[HSE] CsRbLiSb (#11): calculated energy gap = 1.49 eV
[TPSSh] Ag₂Bi₂S₃Se (#5), constrained to the Ag₂Tl₂S₃Se lattice: calculated energy gap = 0.96 eV
[optB86b-vdW] Cu (#225), uniaxially strained by -1% along [110]: calculated energy gap = 0.00 eV; vs experiment: unstrained Cu (Fm-3m): band gap 0 eV (a metal, no gap)
[DSH] chalcostibite CuSbS₂ (#62): calculated energy gap = 1.77 eV; vs experiment: optical gap 1.4 eV (taken as an indirect edge, at an unstated temperature, by diffuse reflectance, on a powder)
[HSE] CdSe (I4/m): calculated energy gap = 1.66 eV; vs experiment: CdSe (hexagonal, P63mc): band gap 1.75 eV
[vdW-DF2] BeZnTe2 (Pmn21), +2.4% uniaxial strain along [001]: calculated energy gap = 1.42 eV
[GW (G0W0 from HSE06)] YInGe₂O₇ (#5): calculated energy gap = 5.71 eV
[HSE] h-BN (P63/mmc), -2.4% biaxial strain in the (0001) plane: calculated energy gap = 5.63 eV; vs experiment: unstrained BN (hexagonal, P63/mmc): band gap 6.4 eV (approximate)
[HSE12] Sr₂PbSnO₆ (#14), under 12 GPa pressure: calculated energy gap = 3.36 eV
[OFR2] HfZrCO (#123), constrained to the HfZrCN lattice: calculated energy gap = 0.00 eV
[PBEsol+SOC] Ir2ZnAl (P4/mmm): calculated energy gap = 0.00 eV
[HSE06+D3] Se₅S₃ (#1), under 8 GPa pressure: calculated energy gap = 1.38 eV
[HSE] ordered ZnS₀.₆Te₀.₄ (#5): calculated energy gap = 2.56 eV
[HSE] GdYBi (#139): calculated energy gap = 0.00 eV
[B3LYP] wolframite-type GaTaO₄, +2.4% biaxial strain in (001), no Poisson relaxation: calculated energy gap = 5.23 eV; vs experiment: unstrained GaTaO4 (P2/c): band gap 4.61 eV (powder, diffuse reflectance)
[GGA-PBEsol] Ba3Mg2Cu2As4 (P-3m1) (remark: doubtful: the gap is so narrow that the bands may be crossed or inverted): calculated energy gap = 0.14 eV
[r2SCAN+D3(BJ)-ATM] Al4NP2As (Pmm2), -1% uniaxial strain along [001]: calculated energy gap = 1.29 eV
[r²SCAN] K₂TaNbO₆ (#160): calculated energy gap = 2.57 eV; vs experiment: KTa0.5Nb0.5O3 (alloy): band gap 3.6 eV
[optB88-vdW] Hf₃STe₅ (#146): calculated energy gap = 0.00 eV
[HSE] Ge₃Si₁₁ (#160), ε = +2.4% along [11̄00], all other strain components zero: calculated energy gap = 1.01 eV
[N12-SX] Au₂ZnSnS₄ (#121): calculated energy gap = 0.35 eV
[BEEF-vdW] Pt₅Li (#12): calculated energy gap = 0.00 eV
[BEEF-vdW] NaBiTe₂ (#166): calculated energy gap = 1.09 eV
[LDA] SiP (#164), -1% (0001) biaxial strain (remark: doubtful: the gap is so narrow that the bands may be crossed or inverted): calculated energy gap = 0.07 eV; vs experiment: unstrained SiP (Cmc21): band gap 1.71 eV